Computed values

crystal & space group & measured & method & result \\
\hline
orthorhombic ZnGaSnP3 & C222_1 & - & a calculation of effective masses (r2SCAN on HSE06's structure, without spin-orbit coupling) & mean hole effective mass m_h* 0.42 m_0; conduction-band density of states effective mass 0.17 m_0; electron effective mass in the lightest direction 0.15 m_0; largest principal value of the conduction-band effective mass tensor 0.24 m_0; vertical energy gap from the conduction band edge to the next band up 0.11 eV; valence-band DOS effective mass 0.95 m_0 \\
orthorhombic SrMgH4 & Cmc2_1 & - & r2SCAN+rVV10, averaged at 300 K & mean hole effective mass m_h* 0.89 m_0 \\
MnSbS2Br & C2/m & - & r2SCAN+rVV10, averaged at 300 K & mean hole effective mass m_h* 0.86 m_0 \\
spinel ZnSc2S4 & - & - & r2SCAN, averaged at 300 K & mean hole effective mass m_h* 0.79 m_0 \\
Be2Ga2O5 & C2221 & - & r2SCAN, averaged at 300 K & mean hole effective mass m_h* 3.61 m_0 \\
tetragonal boron monosulfide (BS) & P4_2/m & BS (R-3m): hole mass = 0.93 m_e (in the basal plane, 295 K, micro-ARPES) & r2SCAN+rVV10, averaged at 300 K & mean hole effective mass m_h* 0.57 m_0 \\
orthorhombic Hg2AsBr & Pmma & - & r2SCAN+D4, averaged at 300 K & mean hole effective mass m_h* 0.46 m_0 \\
Ba2Mg3MnSb4 & P3m1 & - & r2SCAN+rVV10, averaged at 300 K & mean hole effective mass m_h* 0.52 m_0 \\
monoclinic FeCr2Se4 & C2/m & - & r2SCAN, averaged at 300 K & mean hole effective mass m_h* 1.45 m_0 \\
Li6GeBr8 & Fm-3m & - & r2SCAN+rVV10, averaged at 300 K & mean hole effective mass m_h* 1.73 m_0 \\
half-Heusler HfRhSb & F-43m & - & r2SCAN, averaged at 300 K & mean hole effective mass m_h* 0.50 m_0 \\
tetragonal calcium silicon nitride (CaSiN2) & I-42d & - & r2SCAN, averaged at 300 K & mean hole effective mass m_h* 1.68 m_0 \\